Calculated properties

[r2SCAN] Au5Se (space group P-62m, hexagonal): formation energy = 0.16 eV per atom
[HSE06] Ta2Mo3 (space group I4/mmm, tetragonal): formation energy = -0.22 eV per atom
[LAK] MgSiPAs (space group I212121, orthorhombic) (remark: doubtful: it includes the strain energy of another functional's geometry): formation energy = -0.44 eV per atom
[HSE06] molybdenum triselenide (space group Im-3, cubic): formation energy = -0.24 eV per atom
[PBEsol] In4N3P (space group P-43m, cubic): formation energy = 0.08 eV per atom
[HSE06] Ir4Cu (space group I4/m, tetragonal): formation energy = 0.08 eV per atom
[optPBE-vdW] K2RbScI6 (space group R3, rhombohedral) (remark: doubtful: it includes the strain energy of another functional's geometry): formation energy = -1.70 eV per atom
[HSE06] Ag2HgSiSSe3 (space group Cm, monoclinic): formation energy = -0.38 eV per atom
[RPA@r²SCAN] AgIn2 (space group R-3m, rhombohedral) (remark: doubtful: it includes the strain energy of another functional's geometry): formation energy = 0.06 eV per atom
[PET-MAD-S 1.6 (machine-learned potential)] HfRu2Sb (space group P4/mmm): formation energy = -0.46 eV per atom
[PBEsol] V4FeCo5Al2 (space group I4/mmm): formation energy = -0.30 eV per atom
[PBEsol] Cu2Ag2SnSb (space group P4mm, tetragonal): formation energy = 0.05 eV per atom
[PET-MAD-S 1.6 (machine-learned potential)] Sr2HgAs2 (space group Cmc21, orthorhombic): formation energy = -1.04 eV per atom
[r2SCAN] ordered ZnSnBiP0.5As0.5 (space group P1, triclinic): formation energy = -0.08 eV per atom
[PBEsol] Ni2AuIn3 (space group Cmmm, orthorhombic): formation energy = -0.21 eV per atom
[MACE-MPA-0 (machine-learned potential)] BeO (space group F-43m): formation energy = -2.89 eV per atom [experimental value: BeO (wurtzite, P63mc): formation enthalpy -609.6 kJ/mol (298 K)]
[r2SCAN] Zr3Hf2NbN6 (space group P3m1, trigonal): formation energy = -1.79 eV per atom
[r2SCAN] ordered TiSSe0.5Te0.5 (space group P3m1, trigonal) (remark: doubtful: it includes the strain energy of another functional's geometry): formation energy = -1.30 eV per atom
[HSE06] ordered YNi4Sn0.5Ge0.5 (space group Immm, orthorhombic): formation energy = -0.42 eV per atom
[PBEsol] Zr2AgAl (space group Pmmm): formation energy = -0.27 eV per atom
[PET-OMat-S (machine-learned potential)] WRh3 (space group Pm-3m, cubic): formation energy = -0.24 eV per atom
[PBEsol] BeZn2Ge3As6 (space group C2, monoclinic): formation energy = -0.12 eV per atom
[r²SCAN+rVV10] CsRb2InBr2Cl2 (space group P2/m): formation energy = -1.86 eV per atom
[PET-MAD-S 1.6 (machine-learned potential)] SnGe2 (space group I41/amd, tetragonal): formation energy = 0.04 eV per atom
[LDA] Cu2HgSnTe4 (space group I-42m, tetragonal): formation energy = -0.11 eV per atom
[PBEsol+D3(BJ)] LaCuO2 (space group P63/mmc, hexagonal): formation energy = -2.31 eV per atom
[rSCAN] NiAuAl2 (space group P3m1, trigonal): formation energy = -0.13 eV per atom
[r²SCAN-L] ScZrGe4 (space group F-43m, cubic): formation energy = 0.04 eV per atom
[SevenNet-0 (machine-learned potential)] Au3GeBi2 (space group I4/mmm) (remark: doubtful: it relaxed to a cell whose proportions differ from the given one's by over 8%): formation energy = 0.07 eV per atom
[optB86b-vdW] HfTiC (space group Pmn21, orthorhombic): formation energy = -0.67 eV per atom
[optPBE-vdW] ordered Ta0.5Nb1.5Rh2In (space group Amm2, orthorhombic): formation energy = -0.35 eV per atom
[SG4] AlRh (space group I41/amd, tetragonal): formation energy = -0.72 eV per atom [experimental value: AlRh (Pm-3m): formation enthalpy -212.7 kJ/mol (powder, direct synthesis calorimetry)]